{"formula": "Pt2BeGa", "sg": "Fm-3m", "xc": "SevenNet-0 (machine-learned potential)", "mean atomic volume [Å³/atom]": 13.5}
{"formula": "IrPt3Si4", "sg": "Pm", "case": "-1.2% biaxial strain in the (010) plane", "xc": "SCAN", "density of states within about 0.2 eV of the Fermi energy [states/eV per atom]": 0.212}
{"formula": "ZrI4", "sg": "P2/c", "xc": "rev-vdW-DF2", "computed smallest valence-to-conduction band gap at the same k-point [eV]": 1.786}
{"formula": "Ga4Te3Se", "sg": "P3m1", "case": "[0001] axis strained uniaxially by +2%", "xc": "PBE+D3(BJ)", "reciprocal of the direction-averaged inverse hole effective mass [mₑ]": 0.179}
{"formula": "Mg3CuO4", "sg": "Pm-3m", "case": "+0.5% equibiaxial strain in (001)", "xc": "DFT-LDA", "density of states within about 0.2 eV of the Fermi energy [states/eV per atom]": 0.171}
{"formula": "Ti2TaMoCo8", "sg": "P3m1", "xc": "PET-OMat-S (machine-learned potential)", "VRH shear modulus G [GPa]": 87.24, "E_VRH [GPa]": 226.1, "elastic stiffness constant C11 [GPa]": 335.5, "elastic stiffness constant C12 [GPa]": 118.3, "elastic stiffness constant C13 [GPa]": 109.4, "elastic stiffness constant C33 [GPa]": 318.5}
{"formula": "HfZrO4", "sg": "Pban", "xc": "DFT-LDA", "remark": "doubtful", "reciprocal of the direction-averaged inverse hole effective mass [mₑ]": 1.758}
{"formula": "rock-salt PbTe", "sg": "Fm-3m", "xc": "GFN1-xTB (tight binding)", "speed of sound (longitudinal, polycrystalline) [km s⁻¹]": 4.206, "vt (polycrystal) [km s⁻¹]": 2.316, "Debye temperature from elastic constants [K]": 246.8, "experiment": "longitudinal speed of sound = 2900 m/s, or 2.9 km/s (NaCl type), transverse speed of sound = 1610 m/s, or 1.61 km/s (rock-salt, ultrasonic), Debye temperature = 176.7 K (rock salt, 0 K, from elastic constants, ultrasonic wave velocity)"}